First-principles data

crystal; symmetry; system; theory; remark; result; expt.
monoclinic Ge4Si(001); C2/m, No. 12; 8.5 Å thick hydrogen-passivated film; DFT (PBEsol); -; ionisation energy 4.80 eV; -
NiSi; Pmmn; (100) surface, 13.3 Å film; r2SCAN+rVV10; -; WF 4.91 eV; NiSi (Pnma): work function = 4.82 eV
orthorhombic Al5CuO8; Pmna, No. 53; -; DFT (PBEsol); -; mean atomic volume 9.3 Å3/atom; -
monoclinic GeNi2Si; P21, No. 4; -; DFT (PBEsol); -; shortest interatomic distance 2.332 Å; -
HfZrTiN3; Imm2; neutral Ti-on-Zr antisite, 30-atom cell; DFT (PBE); -; D(E) averaged from about 0.4 eV below to about 0.4 eV above EF 0.394 states/eV per atom; -
orthorhombic CoMo2Si8W; Immm, No. 71; -; MACE-MPA-0 (machine-learned potential); doubtful: the cell and its end members may not have kept one structure; alloy formation enthalpy from the Cmmm parent compounds WMoSi4 and CoMoSi4 9.191 meV per atom; -
cubic AlCoFeV(110); F-43m, No. 216; 5.9 Å slab; DFT (LDA); -; calculated electronic band gap 0.00 eV; -
B1 AgCl; -; neutral Ag self-interstitial (Ag_i), 32 atoms per supercell; DFT (PBE); -; largest atomic shift in the host crystal 0.396 Å; -
orthorhombic MoSTe3W; Pmc21, No. 26; ultrathin sheet, 1 monolayer; DFT (LDA); doubtful: it includes the strain energy of another functional's geometry; formation energy per atom -0.34 eV per atom; -
gamma-InSe; R3m, No. 160; -; PBE+D3; doubtful: it includes the strain energy of another functional's geometry; formation energy per atom -0.54 eV per atom; formation enthalpy = -0.6115 eV/atom (rhombohedral, 298 K)
monoclinic NbP2Ta(010); Pc, No. 7; 14.1 Å slab; DFT (PBE); -; electron affinity 4.06 eV; -
triclinic Al3GaIn2N4P2; P1, No. 1; -; DFT (PBE); -; "density 4.548 g/cm^3; mean NN distance 2.048 Å; unit-cell parameter a 5.663 Å; b-axis length 6.034 Å; lattice parameter c 6.088 Å; mean separation ⟨d⟩ between nitrogen and its 4 closest neighbors 2.033 Å"; -
monoclinic Ir3Rh(010); C2/m, No. 12; 6.8 Å slab; PET-OMat-S (machine-learned potential); -; γ_surf 2.65 J m⁻²; -
orthorhombic PdSSe(100); Pca21, No. 29; 11.5 Å slab; DFT (PBEsol); -; WF 4.77 eV; -
hcp Ag; P63/mmc; -; WC+SOC; -; "D(E) averaged from about 0.2 eV below to about 0.2 eV above EF 0.292 states/eV per atom; ⟨vF⟩ 13.03 10⁵ m/s"; -
Sc3B5As8; Pm; -; DFT (r2SCAN); -; D(E) averaged from about 0.4 eV below to about 0.4 eV above EF 0.245 states/eV per atom; -
triclinic O2Si; P-1, No. 2; -; HSE06@PBE; -; "calculated width of the largest electronic gap close to EF 7.649 eV; calculated HOMO-LUMO gap 7.649 eV"; O2Si (amorphous, fused silica): band gap = 9.0 eV (298 K)
rhombohedral AlMgO4Sc(11-20); R3m, No. 160; 4.9 Å slab; DFT (PBE); -; electron affinity 1.93 eV; -
monoclinic Mg2S3Te3Zn4; Cm, No. 8; Zn-site In (In_Zn) (next to 1 S and 3 Te), sublattice concentration 1/12; DFT (r2SCAN); -; ΔE_sub 1.71 eV; -
rhombohedral In2SSe; R3m, No. 160; ultrathin sheet, 1 monolayer; PBE0@PBE; doubtful; ionisation energy 6.92 eV; -
Ta3CN2; P-6m2; Nb substituting for Ta (next to 6 N), 1 in 12; DFT (PBE); -; "unit-cell parameter a 2.987 Å; lattice parameter c 8.654 Å; ⟨d⟩ from the doped site to its 6 NNs 2.240 Å; change in cell volume per atom -0.011 %"; -
Li4Br3Cl; Pm-3m; -; DFT (r2SCAN); -; mean atomic volume 19.7 Å3/atom; -
orthorhombic NbO4Ti; Cmmm, No. 65; -; DFT (r2SCAN); -; mean atomic volume 11.1 Å3/atom; -
rhombohedral CuInSe2(11-20); R3m, No. 160; 6.1 Å slab; DFT (r2SCAN); -; electron affinity 4.52 eV; CuInSe2 (chalcopyrite, I-42d): electron affinity = 4.58 eV (300 K)
NaCl-type PY; -; Y-site Zr (Zr_Y), 6.25% Zr-doped; DFT (PBEsol); -; D(E) averaged from about 0.4 eV below to about 0.4 eV above EF 0.138 states/eV per atom; -
tetragonal Lu2PbPd2(100); P4/mbm, No. 127; 3.8 Å slab; DFT (PBEsol); -; D(E) averaged from about 0.2 eV below to about 0.2 eV above EF 0.643 states/eV per atom; -
orthorhombic MoNbSe4; Pmma, No. 51; ultrathin sheet, 2 monolayers; rSCAN; -; D(E) averaged from about 0.2 eV below to about 0.2 eV above EF 0.620 states/eV per atom; -
breithauptite (NiSb); P63/mmc, No. 194; -; optB88-vdW; -; D(E) averaged from about 0.4 eV below to about 0.4 eV above EF 0.554 states/eV per atom; -
AlBrGaP; -; ultrathin sheet; PBEsol+SOC; -; ionisation energy 5.37 eV; -
marcasite-type OsP2(010); Pnnm, No. 58; 8.8 Å slab; hybrid DFT (HSE06); -; electron affinity 4.99 eV; -
orthorhombic NbW(010); Cmmm, No. 65; 20.5 Å slab; DFT (r2SCAN); doubtful: it includes the strain energy of another functional's geometry; γ_surf 2.80 J m⁻²; -
rhombohedral KNO3; R3m, No. 160; -; SevenNet-0 (machine-learned potential); -; mean atomic volume 16.4 Å3/atom; volume = 15.53 Å³/atom (298 K, diffraction)